* BaNbSbO6 [Cm]: optB86b-vdW calculated band gap 2.8 eV
* BiLiMg [P63mc, #186]: hybrid DFT (HSE06) calculated band gap 0.7 eV; vs observed: BiLiMg (antifluorite type, F-43m): band gap 0.4 eV
* SnGeSi6 [Cm]: DFT-LDA calculated band gap 0.2 eV
* SeTaTe3Zr [P3m1, #156], +1% biaxial strain in the (0001) plane: rev-vdW-DF2 calculated band gap 0.0 eV
* Ba2O3Sr [Immm, #71]: DSH calculated band gap 4.8 eV
* Ti2MoZr6N3 [C2/m]: hybrid DFT (HSE06) calculated band gap 0.0 eV
* HfMoPtS6 [P3m1, #156]: hybrid DFT (HSE06) calculated band gap 0.0 eV
* BiGa3Se4Te2 [Cm, #8]: DFT-LDA calculated band gap 0.0 eV
* delafossite CuGaO2 [R-3m]: GW (G0W0@PBEsol) calculated band gap 2.1 eV; vs observed: band gap 2.55 eV (powder, optical absorption)
* ordered Sr1.5Ca0.5Mg [P4/mmm, #123], on the lattice of Ba3CaMg2: hybrid DFT (HSE06) calculated band gap 0.0 eV
* Ca2Ga4Se3S5 [Pm]: DFT (PBEsol) calculated band gap 2.1 eV
* Al5AsNP3 [Imm2, #44]: DFT (PBEsol) calculated band gap 1.2 eV
* Mg4RbSr [F-43m, #216]: hybrid DFT (HSE06) calculated band gap 0.0 eV
* Al2CaTe4 [P4/nbm, #125], +1% biaxial strain in the (001) plane: ωB97X calculated band gap 6.1 eV
* Sr2Ag3In [Cm], at 2 GPa: hybrid DFT (HSE06) calculated band gap 0.0 eV
* AsBaFMg [P4/nmm, #129]: MS-PBEl calculated band gap 1.8 eV
* Ge2In2O7 [C2/m, #12], on the lattice of Y2Ge2O7: DFT-LDA calculated band gap 1.5 eV; vs observed: unstrained Ge2In2O7 (C2/m): band gap 4.43 eV
* AsGaIn4Sb4 [Imm2, #44], at 1.5 GPa: hybrid DFT (HSE06) calculated band gap 0.4 eV
* Y4O [Pm-3m]: OFR2 calculated band gap 0.0 eV
* Sr3CuAg2As3 [R32], -3% biaxial strain in the (10-10) plane: hybrid DFT (HSE06) calculated band gap 0.0 eV
* ordered Ga0.25Al0.75N [C2/m, #12]: GLLB-SC calculated band gap 5.4 eV; vs observed: Ga0.25Al0.75N (alloy, P63mc): band gap 5.2 eV (film, doped, 295 K, photoluminescence)
* GaKSe2 [I-42d, #122]: hybrid DFT (HSE06) calculated band gap 2.8 eV
* Ca4I2STe [P2/m, #10]: hybrid DFT (HSE06) calculated band gap 0.0 eV
* AuGaSe2 [P42/m, #84], +2% biaxial strain in the (110) plane, other dimensions held: SCAN0 calculated band gap 4.2 eV